DFT results

barium iron tin oxide (Ba₂FeSnO₆) in Fm-3m
functional: GGA-PBE
enthalpy of formation: -2.06 eV/atom

palladium monogermanide in P6₃/mmc
functional: GGA-PBEsol
enthalpy of formation: -0.10 eV/atom

COZr₂ in Fd-3m
functional: r²SCAN
remark: doubtful: it includes the strain energy of another functional's geometry
enthalpy of formation: -2.03 eV/atom

Li2NbSbO6 in R-3
functional: GGA-PBE
lowest optical-branch frequency at the BZ center (negative for an imaginary mode): 112.0 cm^-1

Ruddlesden-Popper Ba₂O₄Zr in I4/mmm
functional: CHGNet 0.3.0 (machine-learned potential)
atomic volume: 17.6 Å³/atom
observed: volume = 17.16 Å³/atom (diffraction)

ordered GaSe₀.₆₂₅S₀.₃₇₅ in Cm
functional: PBE+D3(BJ)
average electron effective mass: 0.15 m₀

ordered CdSe₀.₅Te₀.₅ in R-3m
functional: GGA-PBEsol
unit-cell parameter a: 4.093 Å
c-axis length: 20.44 Å
calculated density: 7.249 g/cc
mean nearest-neighbour distance: 2.879 Å
smallest first-neighbour distance of cadmium: 2.844 Å
d_max from Cd to its first coordination shell: 2.985 Å

ordered Hf₀.₂₅Zr₀.₇₅S₂ in P1, uniaxial [100] strain of -1.6%
functional: GGA-PBE
d_max from Zr to its first coordination shell: 2.713 Å
mean transverse strain ε_trans: 0.330 %

Mo5Si3 in P63/mcm, -1% uniaxial strain along [0001]
functional: MACE-MPA-0 (machine-learned potential)
total energy per atom referenced to zero strain: 1.486 meV per atom
uniaxial stress (+ tensile, − compressive): -3.341 GPa

β-cobalt, FM ordering
functional: LDA
net magnetization: 1.57 Bohr magnetons per atom
observed: Co (fcc, Fm-3m): saturation moment per atom = 1.74 μB (saturation magnetization)

NbC in P63/mmc, on the lattice of NbN
functional: PET-MAD-S 1.6 (machine-learned potential)
remark: without LO-TO splitting
top zone-centre optical mode: 858 cm^-1

BGa₂P₃ in Cc
functional: PET-OMAD-S (machine-learned potential)
atomic volume: 16.7 Å³/atom

ordered RuGe₀.₅Si₀.₅ in P2₁
functional: HSE03
theoretical Eg (direct): 0.566 eV
observed: RuGe0.5Si0.5 (alloy, P213): band gap = 0.2 eV (electrical transport)

barium titanium tin oxide (Ba₂TiSnO₆) in P4/mmm, -2.25% biaxial strain parallel to (001)
functional: LDA
atomic volume: 12.7 Å³/atom

SnWO5 in Pm
functional: PET-OMat-S (machine-learned potential)
atomic volume: 14.2 Å³/atom

Cl₃Cs₂Ge₂I₃ in P-4m2
functional: GGA-PBEsol
orientationally averaged effective hole mass (harmonic average): 0.041 m₀